Calculated properties

Crystal & Symmetry & Case & Method & Remark & Mean atomic volume [Å^3/atom] & measured \\
\hline
zircon-type scandium orthoarsenate & - & - & GGA-PBEsol & - & 11.6 & - \\
h-boron nitride & P6₃/mmc, #194 & initial symmetry P63/mmc & DFT-LDA & - & 8.5 & volume 9.04 Å³/atom (diffraction) \\
cubic RhIr₃ & Pm3̄m, #221 & - & GGA-PBEsol & - & 13.9 & - \\
tetragonal CoAgCuBr₄ & I4̄, #82 & - & r²SCANh & - & 28.0 & - \\
tetragonal CoLaP & I4₁md, #109 & (001) plane strained biaxially by -0.8% & BEEF-vdW & - & 18.9 & - \\
CdHg5Te6 & P3m1 & +0.8% uniaxial strain along [0001] & Stillinger-Weber (force field) & - & 33.9 & - \\
LiMn3S4F2 & P-3m1 & -2% uniaxial strain along [11-20] & r²SCAN+rVV10 & - & 15.7 & - \\
tetragonal Na₂K₂SSe & P4mm, #99 & - & LAK & - & 27.0 & - \\
orthorhombic W₂TaTiSi₂ & Fmm2, #42 & - & GGA-PBEsol & - & 14.8 & - \\
orthorhombic indium antimony telluride (In₃SbTe₂) & Immm, #71 & at a pressure of 1 GPa & r²SCAN+SOC & - & 28.8 & - \\
In2TeSe & Cm & - & r²SCAN+D3(BJ) & doubtful: it relaxed to a cell whose proportions differ from the given one's by over 8% & 30.1 & - \\
cubic antiperovskite potassium auride oxide & - & - & GGA-PBEsol & - & 28.2 & volume 28.78 Å³/atom (diffraction) \\
tetragonal ZrCdRb₂O₄ & I4̄, #82 & - & HSE & - & 20.5 & - \\
tetragonal ZnZrMg & P4/nmm, #129 & - & HSE & - & 19.8 & - \\
cubic AgPt₇ & Fm3̄m, #225 & - & r²SCAN & - & 15.4 & - \\
orthorhombic Sn₂Pb₂SSe₃ & Pmm2, #25 & - & GGA-PBEsol & - & 26.6 & - \\
tetragonal SnAlKO₄ & I4̄, #82 & - & GGA-PBEsol & - & 17.6 & - \\
hexagonal MoZnN₂ & P6₃/mmc, #194 & (101̄0) plane strained biaxially by +0.75% & PET-MAD-S 1.6+D3(BJ) (machine-learned potential) & - & 9.7 & - \\
triclinic ZnCu₂GeTe₂Se₂ & P1, #1 & - & PET-MAD-S 1.6 (machine-learned potential) & - & 24.4 & - \\
tetragonal AgRu₂Y₃ & P4/mmm, #123 & - & PET-OMAD-S (machine-learned potential) & - & 20.3 & - \\
tetragonal GaCuMg₄ & I422, #97 & - & PET-OMat-S (machine-learned potential) & - & 19.2 & - \\
hexagonal zinc telluride (ZnTe) & P6₄22, #181 & (112̄0) plane strained biaxially by -2.4% & r²SCAN & - & 25.2 & unstrained ZnTe (F-43m): volume 28.22 Å³/atom (diffraction) \\
hexagonal trirubidium arsenate (Rb₃AsO₄) & P6₃, #173 & - & HSE & - & 26.9 & - \\
HgZn4SSe4 & R3m & -0.5% biaxial strain in the (10-10) plane & r²SCAN & - & 23.2 & - \\